Simulation summary

DFT-PBEsol predicts that Nb substituting for W in WMoO6 (P4mm) (1 in 4) has a lattice constant a of 5.319 Å, a lattice constant c of 3.988 Å, a mean distance from the doped site to its 5 nearest neighbours of 1.930 Å and a change in volume per atom of 1.168 %. DFT-PBEsol predicts that Ga substituting for Zn in Mg5ZnSe6 (P4/mmm) (1 in 4) has a lattice constant a of 3.833 Å, a lattice constant c of 16.33 Å, a mean distance from the doped site to its 6 nearest neighbours of 2.732 Å and a change in volume per atom of 0.386 %. PBE+D3(BJ) predicts that trigonal Na1 O4 Ti1 W1 (P3m1) has a lattice constant a of 2.883 Å, a lattice constant c of 10.53 Å, a density of 6.978 g/cm³, a mean distance to the nearest neighbour of 2.069 Å and a mean spacing of the layers of 10.53 Å. DFT-PBE predicts that CaPd2As2 (I4/mmm) has a lattice constant a of 4.359 Å, a lattice constant c of 10.24 Å, a density of 6.873 g/cm³, a mean distance to the nearest neighbour of 2.679 Å and a shortest distance between two atoms of 2.491 Å. In the lab, CaPd2As2 (I4/mmm) shows a = 4.282, c = 10.088 Å (ThCr2Si2-type, collapsed tetragonal, powder XRD).